trigonal TaSiC2 (P3m1) by DFT-r2SCAN -> bulk modulus 209 GPa
tetragonal NaAlSi (P4/nmm), 2 GPa by DFT-PBEsol -> bulk modulus 52 GPa
tetragonal HfTaNb2N4 (P4mm) by DFT-PBEsol -> bulk modulus 321 GPa
cubic LiH (Fm-3m), 5 GPa by DFT (LDA) -> bulk modulus 57 GPa [measured: LiH (Fm-3m) at ambient pressure: bulk modulus = 33.8 GPa (polycrystal, 298 K, isothermal, 6Li isotope, Murnaghan fit, static compression)]
trigonal SrMg2N2 (P-3m1) by DFT-PBEsol -> bulk modulus 99 GPa
zinc-blende CdSe (F-43m), +0.8% biaxial strain in the (001) plane by DFT-PBEsol -> bulk modulus 51 GPa [measured: unstrained CdSe (P63mc): bulk modulus = 53 GPa]
tetragonal RuPdSi2 (P4/mmm) by r2SCAN+SOC -> bulk modulus 210 GPa
cubic Cu4I3Cl (P-43m) by DFT-PBEsol -> bulk modulus 51 GPa
rocksalt SrS by DFT-PBEsol -> bulk modulus 53 GPa [measured: bulk modulus = 58 GPa]
monoclinic Ta2AsP (Pc) by PET-OMAD-S (machine-learned potential) -> bulk modulus 192 GPa
trigonal TiNbN (P3m1) by PET-OMat-S (machine-learned potential) -> bulk modulus 204 GPa
AlB2-type TaB2 (P6/mmm), 9 GPa by PET-OMAD-S (machine-learned potential) -> bulk modulus 280 GPa [measured: TaB2 (AlB2-type hexagonal, P6/mmm): bulk modulus = 336.3 GPa (powder, equation of state from high-pressure X-ray diffraction)]